Compound & Space group & Case & Method & Remark & Result & experiment \\
\hline
monoclinic Hf2PtSe3Te3 & Cm & under uniaxial strain of +1.6% in the [100] direction & rev-vdW-DF2 & - & energy difference ΔE with respect to the unstrained lattice 0.494 meV/atom; σ_uniaxial (tensile > 0) 0.382 GPa & - \\
HfTi4Se5Te5 & P3m1 & - & r2SCAN+rVV10 & - & density of states N(E) averaged over approximately E_F ± 0.4 eV 0.419 states/eV per atom & - \\
hexagonal Mg4Pd2GaAl & P-6m2 & - & HSE06 & - & density of states N(E) averaged over approximately E_F ± 0.2 eV 0.226 states/eV per atom & - \\
orthorhombic Co5PdAl6 & Cmmm & under uniaxial strain of +1% in the [010] direction & PET-OMat-S (machine-learned potential) & - & energy difference ΔE with respect to the unstrained lattice 0.596 meV/atom; σ_uniaxial (tensile > 0) 1.646 GPa & - \\
tetragonal VNbWRu3 & P4mm & - & r²SCAN & - & formation energy per atom -0.15 eV atom⁻¹ & - \\
orthorhombic ordered Ge0.4Si0.6 & Imma & (010) plane strained biaxially by -1% & LAK & - & calculated electronic band gap 0.79 eV & - \\
orthorhombic FeIrSe3 & Cmc2_1 & - & PBEsol & - & density of states N(E) averaged over approximately E_F ± 0.2 eV 0.417 states/eV per atom & - \\
LaGa3 & I4/mmm & - & PBEsol+SOC & doubtful: it includes the strain energy of another functional's geometry & formation energy per atom -0.48 eV atom⁻¹ & - \\
cubic ordered Sn0.5Si2.5N4 & F-43m & - & HSE06 & - & formation energy per atom -0.75 eV atom⁻¹ & - \\
hexagonal MoPd3 & P6_3/mmc & - & EAM (force field) & - & G_H 34.74 GPa; polycrystalline Young's modulus (Hill) 96.85 GPa; elastic stiffness constant C11 201.1 GPa; elastic stiffness constant C12 137.7 GPa; elastic stiffness constant C13 107.4 GPa; elastic stiffness constant C33 262.5 GPa & - \\
Au5NiSb & P4/mmm & - & HSE06 & - & bulk modulus B 116 GPa & - \\
tetragonal K5AgO2Se & P4/mmm & - & LDA & - & calculated smallest direct gap 1.502 eV & - \\
YPb3 & Pm-3m & - & r²SCAN & - & volume 28.7 Å³/atom & volume = 27.89 Å³/atom (diffraction) \\
tetragonal VCr7 & P4/mmm & - & PET-OMat-S (machine-learned potential) & - & bulk modulus B 216 GPa & - \\
ZrSnSe2Te2 & P2/m & - & r2SCAN+D3(BJ) & - & lowest optical phonon frequency at Γ (imaginary shown as negative) 28.38 cm-1 & - \\
cubic Ni2CoSi & F-43m & - & r²SCAN & - & volume 10.4 Å³/atom & - \\
triclinic C48H20Cl4 & P-1 & pressurized to 4 GPa & HSE06+D3(BJ) & - & calculated smallest direct gap 2.640 eV & - \\
W4Mo3 & I4/mmm & +2% uniaxial strain along [110] & PBEsol & - & energy difference ΔE with respect to the unstrained lattice 7.194 meV/atom; σ_uniaxial (tensile > 0) 7.443 GPa & - \\
SrBa2YTe4 & P2/m & - & PBEsol & without LO-TO splitting & highest phonon wavenumber at q = 0 (without LO–TO splitting) 147 cm-1 & - \\
CsY2H7 & Cmmm & - & LDA & - & volume 15.8 Å³/atom & - \\
trigonal Mn3NbZn8 & P3m1 & pressurized to 5 GPa & vdW-DF2 & doubtful: the result may owe much to the strain of another method's geometry & magnetic moment per atom 0.62 μ_B/atom & - \\
SrCdSCl2 & P2/m & - & r2SCAN+rVV10 & - & formation energy per atom -1.91 eV atom⁻¹ & - \\
cubic LiBa4Nb3O12 & Im-3m & - & PBEsol & - & calculated smallest direct gap 2.614 eV & - \\
FeAlGe & Pnma & - & AM05 & doubtful: it includes the strain energy of another functional's geometry & formation energy per atom -0.22 eV atom⁻¹ & - \\